First-principles data

crystal, symmetry, system, measured, functional, volume [Å³ per atom]
CsCl-type TiOs, -, -, volume 14.61 Å³/atom (diffraction), PBEsol+SOC, 14.4
AlB2-type ZrB2, -, at 10 GPa, ZrB2 (P6/mmm) at ambient pressure: volume 10.18 Å³/atom (diffraction), r2SCAN meta-GGA, 9.9
beta-cristobalite SiO2, I-42d, +3% biaxial strain in the (001) plane, unstrained SiO2 (P3121): volume 12.56 Å³/atom (diffraction), non-SCC DFTB (tight binding), 14.7
RuMo, R-3m, -, -, r2SCAN meta-GGA, 14.6
CuAl, P2/m, -, CuAl (C2/m): volume 14.03 Å³/atom (diffraction), r2SCAN meta-GGA, 13.2
rhombohedral BaTiO3, -, +3% uniaxial strain along [0001], unstrained BaTiO3 (R3m): volume 12.84 Å³/atom (diffraction), DFT-LDA, 12.7
rock-salt LiF, -, -, volume 8.17 Å³/atom (diffraction), PET-OMAD-S (machine-learned potential), 8.0
A15 Mo3Ge, Pm-3n, -, -, DFT-LDA, 14.5
Mg2GeO4, Fd-3m, +1.5% biaxial strain in the (001) plane, unstrained Mg2GeO4 (Fd-3m): volume 10.01 Å³/atom (diffraction), PET-MAD-S 1.6 (machine-learned potential), 10.2
2H-Si, -, at 4 GPa, "Si (Fd-3m) at ambient pressure: volume 20.02 Å³/atom (298 K, diffraction)", DFT (PBEsol), 19.2
L12 ScPt3, Pm-3m, -, volume 15.45 Å³/atom (diffraction), r2SCAN meta-GGA, 15.7
B1 ZrC, -, -1.5% uniaxial strain along [110], "unstrained ZrC (Fm-3m): volume 12.98 Å³/atom (298 K, diffraction)", DFT (PBE), 13.1
zinc-blende InP, -, -, volume 25.27 Å³/atom (diffraction), DFT (PBE), 26.3
Pt2Si3, P-3m1, -, -, r2SCAN meta-GGA, 16.0
yuanjiangite (AuSn), -, at 2 GPa, AuSn (P63/mmc) at ambient pressure: volume 22.35 Å³/atom (diffraction), MACE-MPA-0 (machine-learned potential), 23.3
InBNSb, R3m, -, -, DFT (PBEsol), 17.1
cubic CsCdCl3, Pm-3m, -, volume 28.12 Å³/atom (diffraction), r2SCAN meta-GGA, 29.1
CaF2-type NiSi2, -, -, volume 13.17 Å³/atom (diffraction), r2SCAN meta-GGA, 13.0
CsCl-type PdMg, -, -, volume 15.78 Å³/atom (diffraction), DFT (PBEsol), 15.6
wurtzite ZnO, P63mc, -, "volume 11.90 Å³/atom (298 K, diffraction)", DFT (PBE), 12.3
zinc-blende CdTe, F-43m, +1.5% biaxial strain in the (111) plane, unstrained CdTe (F-43m): volume 34.01 Å³/atom (diffraction), PET-OMat-S+D3(BJ) (machine-learned potential), 35.3
AgMo3, Pm-3m, -, -, DFT (PBEsol), 15.4
2H-SiC, P63mc, +1% biaxial strain in the (0001) plane, unstrained SiC (P63mc): volume 10.34 Å³/atom (diffraction), r²SCAN+D4, 10.4
α-Li2O, -, -, volume 8.26 Å³/atom (diffraction), DFT-LDA, 7.5